hafnon (HfSiO4), -0.75% strain applied along the [110] axis
functional: DFT-PBEsol
volume: 10.7 Å³ per atom
lab value: unstrained HfSiO4 (I41/amd): volume 10.73 Å³/atom (diffraction)